Computed values

crystal & symmetry & system & functional & remark & result & measured \\
\hline
monoclinic NaCrO$_2$ & C2/m & on the lattice of CuCrO2 & HSE06 hybrid DFT & - & magnetization M 0.00 μB/atom & - \\
corundum-type Mg$_4$Ta$_2$O$_9$ & P$\bar{3}$c1 & +1.2% biaxial strain in the (11-20) plane & DFT (PBEsol) & - & cell volume per atom 10.9 Å³ per atom & unstrained Mg4Ta2O9 (P-3c1): volume = 10.82 Å³/atom (diffraction) \\
trigonal ScInAlN$_3$ & P$\bar{3}$m1 & P-3m1 order with 17% unlike pairs & r2SCAN meta-GGA & - & hole effective mass (harmonic mean over directions) 0.626 m_e; ΔE relative to the P$\bar{3}$m1 ordered structure (33% unlike pairs) -6.277 meV per atom & - \\
tetragonal CaAgCoAs$_2$ & I$\bar{4}$m2 & -0.5% biaxial strain in the (001) plane & AM05 & - & magnetization M 0.00 μB/atom & - \\
hexagonal CdS & P6$_3$mc & on the lattice of CdSe & PBE+rVV10L & - & Hill-averaged shear modulus G$_H$ 17.89 GPa; VRH-averaged elastic modulus E 44.56 GPa; elastic modulus C$_{11}$ 54.64 GPa; elastic modulus C$_{12}$ 19.27 GPa; elastic modulus C$_{13}$ 13.81 GPa & unstrained CdS (P63mc): Young's modulus = 42 GPa; unstrained CdS (greenockite, P63mc): C13 = 47.3 GPa (single crystal, 298 K); unstrained CdS (hexagonal, P63mc): shear modulus = 15 GPa (293 K, polycrystal average from single-crystal data); unstrained CdS (wurtzite, P63mc): C11 = 84.3 GPa, C12 = 50.4 GPa \\
rhombohedral YAl$_2$GaO$_6$ & R3 & - & SevenNet-l3i5 (machine-learned potential) & - & compression modulus 172 GPa & - \\
monoclinic Ga$_3$AlO$_6$ & Cm & at 4 GPa & DFT (PBE) & - & lattice parameter a 12.24 angstrom; b 3.036 angstrom; lattice constant c 5.788 angstrom; volumetric mass density 5.271 g/cm^3; mean distance to the closest neighbouring atom 1.842 angstrom & - \\
trigonal Ta$_3$MoS$_7$Se & P3m1 & - & PBE+D3(BJ) & - & ΔH$_f$ -1.10 eV/atom & - \\
trigonal Zr$_2$S$_3$Se & P3m1 & - & GFN1-xTB (tight binding) & doubtful: it relaxed to a cell whose proportions differ from the given one's by over 8% & calculated direct band gap 0.417 eV & - \\
orthorhombic LiAs & P2$_1$2$_1$2$_1$ & at 3 GPa & DFT (PBEsol) & doubtful & b 5.893 angstrom; lattice constant c 8.685 angstrom & - \\
trigonal YScInN$_3$ & P3m1 & - & vdW-DF2 & - & Hill-averaged shear modulus G$_H$ 72.05 GPa; VRH-averaged elastic modulus E 184.9 GPa; elastic modulus C$_{11}$ 280.0 GPa; elastic modulus C$_{12}$ 88.05 GPa; elastic modulus C$_{13}$ 63.24 GPa & - \\
BaSrHfTiO6 & Pmmm & - & DFT (PBEsol) & - & volumetric mass density 6.928 g/cm^3; mean distance to the closest neighbouring atom 2.153 angstrom & - \\